Calculated properties

1. C10H16N4O4 (space group P21/c): HSE06+D3(BJ) atomic volume 9.2 A^3/atom; vs measured: volume = 9.65 Å³/atom (diffraction)
2. tungsten digermanide (space group I4/mmm, No. 139), +3.6% biaxial strain in the (001) plane: DFT (r2SCAN) atomic volume 15.9 A^3/atom
3. LiBa2CuAs2 (space group P-6m2, No. 187): DFT-PBEsol atomic volume 25.1 A^3/atom
4. Nd3FeSn (space group Pm-3m, No. 221): DFT-PBEsol (remark: doubtful) atomic volume 24.9 A^3/atom
5. AgSbS16F6 (space group C2/c, No. 15), at 0.5 GPa: rVV10 atomic volume 20.9 A^3/atom; vs measured: AgSbS16F6 (C2/c) at ambient pressure: volume = 21.92 Å³/atom (diffraction)
6. TiW2Al6 (space group C222), at 12 GPa: DFT-PBEsol atomic volume 14.4 A^3/atom
7. AgMgPS2O2 (space group C2, No. 5): SG4 atomic volume 18.4 A^3/atom
8. Rh6Pt (space group C2/m), +1.6% uniaxial strain along [010]: GFN1-xTB (tight binding) atomic volume 14.9 A^3/atom
9. aluminium oxybromide (space group Pmmn, No. 59): HSE06+D3(BJ) atomic volume 16.0 A^3/atom
10. AuIn3As2S2 (space group P-4m2, No. 115): vdW-DF-C09 atomic volume 26.5 A^3/atom
11. RbHg2ScTe4 (space group I222, No. 23): DFT (r2SCAN) atomic volume 40.0 A^3/atom
12. C10H8BCl2N2 (space group P-1, No. 2): DFT (LDA) atomic volume 10.1 A^3/atom; vs measured: volume = 11.18 Å³/atom (100 K, diffraction)
13. AgH4WNS4 (space group I-4, No. 82): rev-vdW-DF2 atomic volume 16.5 A^3/atom
14. IrAuCd2In2 (space group P4/mmm, No. 123): MACE-MPA-0 (machine-learned potential) atomic volume 23.3 A^3/atom
15. 4H-zinc(II) sulfide (space group P6_3mc, No. 186), -3% uniaxial strain along [1-100]: PET-MAD-S 1.6 (machine-learned potential) atomic volume 19.3 A^3/atom; vs measured: unstrained ZnS (4-layer polytype, P63mc): volume = 19.81 Å³/atom (diffraction)
16. Ru2O2BrF3 (space group C2): r2SCAN+rVV10 atomic volume 15.0 A^3/atom